When triclinic Ag3Au2In [P1] is calculated with PBEsol, the volume is 17.4 Å³ per atom.
We ran HSE06 on orthorhombic ordered Hf0.5Ti0.5SiO4 [Imm2] and found that its volume is 9.5 Å³ per atom.
We ran PET-OMAD-S (machine-learned potential) on PtPd2Cu [Cmcm] and found that its volume is 14.0 Å³ per atom.
We ran PET-MAD-S 1.6 (machine-learned potential) on monoclinic Li3LaAg2Au2 [C2/m] and found that its volume is 18.9 Å³ per atom.
We ran r2SCAN on SrAgBi [P4/nmm] and found that its volume is 29.9 Å³ per atom. Measurements on SrAgBi (P63/mmc) find a volume of 29.10 Å³/atom (diffraction).
We ran LDA on rhombohedral ordered PbSnS1.5Se0.5 [R-3m] and found that its volume is 24.4 Å³ per atom.
When NbMnFeAl [F-43m] is calculated with PBEsol, the volume is 12.7 Å³ per atom.
When monoclinic Sc6Te5 [C2/m] is calculated with HSEsol+SOC, the volume is 24.7 Å³ per atom.
We ran r2SCAN+D3(BJ) on monoclinic W2ReS5Se [Cm] and found that its volume is 18.3 Å³ per atom.
We ran MACE-MPA-0 (machine-learned potential) on tetragonal Os2PO5 [I41/amd] and found that its volume is 11.9 Å³ per atom.
We ran PBEsol on hexagonal Y3Pd3Si2Ge [P-62m] and found that its volume is 18.3 Å³ per atom.
When monoclinic V3B4 [C2/m] is calculated with PBEsol, the volume is 8.3 Å³ per atom. In the lab, V3B4 (Immm) shows a volume of 8.52 Å³/atom (diffraction).